First-principles data

formula	symmetry	system	functional	remark	result	experiment
WAl3	C2	NM calculation	DFT-r2SCAN	-	volume per atom 15.2 Å3/atom	-
RuSiAsP	Pnma	(101) surface plane	DFT-r2SCAN	-	surface energy 1.46 J/m²	-
Ca2Pd2Sb	P4/mbm	-	DFT-r2SCAN	-	shear modulus μ 21 GPa; elastic modulus 57 GPa	-
double perovskite LiLa2NbO6	-	(010) surface plane	DFT-r2SCAN	-	surface energy 0.96 J/m²	-
Ba2IrTaO6	Fm-3m	-	DFT-r2SCAN	-	ΔEf -2.67 eV per atom	-
TiTaC2	I41/amd	temperature: 1600	PET-MAD, by classical dynamics	-	mean linear thermal expansion coefficient from 300 to 1600 K by molecular dynamics with a universal interatomic potential 8.4 ×10⁻⁶ K⁻¹	-
Al4SbSiTe3	P3m1	-	r2SCAN+D4	-	bulk elastic modulus 27 GPa	-
Zr3Ni3As4	I-43d	-	r2SCAN+rVV10	-	magnetization M 0.00 μ_B/atom	-
Cs2Pd9Pt6Te30	P-31m	-	DFT-r2SCAN	-	crystal density 8.07 g cm⁻³; ΔE vs. competing phases 31 meV atom⁻¹; cohesive energy Ec 3.40 eV per atom; D(EF) 0.42 per eV per atom	-
MgHfAs2	R-3m	(10-14) surface plane	DFT-PBEsol	-	surface energy 0.64 J/m²	-
ScCuSn	P6_3mc	-	DFT-HSE06	-	volume per atom 19.2 Å3/atom	-
NaSr6O6F	R-3	-	a fit to the RPA's screening (on r2SCAN's bands)	-	reciprocal screening length 1.36 Å⁻¹	-
BaLa2Fe2O7	P4_2/mnm	-	r2SCAN+U	-	ΔEf -2.89 eV per atom	-
Mg3Ni20B6	Fm-3m	-	DFT-r2SCAN	-	ΔEf -0.29 eV per atom	-
NbIn4	Im-3m	(110) surface	DFT-r2SCAN	on (110), with the saddle 0.08 eV below the gas	activation barrier Ea for dissociative adsorption of H2O(g) calculated with the r2SCAN functional 0.00 eV	-
MgAl2Te2S2	R-3m	Li_Mg center	the study of a defect (r2SCAN+rVV10, against HSE06's band edges, with one trapped carrier's self-interaction removed)	-	defect formation energy at mid-gap under the most favorable growth conditions 1.08 eV	-
La2Ag2Ti2GeO10	I4/mmm	-	DFT-r2SCAN	-	ΔEf -2.67 eV per atom	-
Be2HfZrTe2	Amm2	-	r2SCAN+rVV10	-	shear modulus μ 40 GPa; elastic modulus 95 GPa	-
V6MoTc2	P-3m1	-	DFT-r2SCAN	-	crystal density 8.12 g cm⁻³; ΔE vs. competing phases 13 meV atom⁻¹; cohesive energy Ec 5.42 eV per atom; D(EF) 0.73 per eV per atom	-
La2Ni2O5	C2/c	(011) surface plane, on: anion	r2SCAN+U	-	adsorption energy of atomic hydrogen on a surface anion -1.05 eV	-
ThHf2O6	P2_1/c	-	DFT-r2SCAN	-	magnetization M 0.00 μ_B/atom	-
Sr3La5Mn4Ta4O24	P1	-	DFT-r2SCAN	-	volume per atom 13.2 Å3/atom	-
Ba3Cu2ScInO5Te2	Cmce	-	the study of doping limits (r2SCAN, against HSE06's band edges)	-	n-type doping limit (E_CBM − EF) 1.23 eV	-
AgSe	P63mc	-	DFT-r2SCAN	-	calculated bandgap energy 0.00 eV	-
Ba5Hf4NbN10	P4/n	-	DFT-r2SCAN	-	magnetization M 0.00 μ_B/atom	-
HfTa2B2	P42/mnm	-	DFT-r2SCAN	-	bulk elastic modulus 234 GPa	-
Co10Ni2BP11	Pm	(001) surface plane, NM calculation	DFT-PBEsol	-	surface energy 1.60 J/m²	-
SrNdGaO4	P4/nmm	-	DFT-r2SCAN	-	ΔEf -2.94 eV per atom	-
Cs2SrBr4	Cmce	(010) surface plane	DFT-r2SCAN	-	surface energy 0.10 J/m²	-
Fe6AlGe	Pmmn	-	DFT-r2SCAN	-	maximum local magnetic moment 2.72 Bohr magnetons; saturation magnetic polarisation Js 1.79 T; abs((N_↑ − N_↓)/(N_↑ + N_↓)) at EF 39 %; energy by which FM order is favored over the best competing order 25 meV per magnetic atom	-
indium(II) telluride	P6_3/mmc	-	DFT-HSE06	-	calculated bandgap energy 0.92 eV	InTe (P63/mmc): band gap 1.8 eV (film, 2 layers, scanning tunnelling spectroscopy)
AuReN2	P-6m2	(10-11) surface plane	DFT-r2SCAN	-	surface energy 2.06 J/m²	-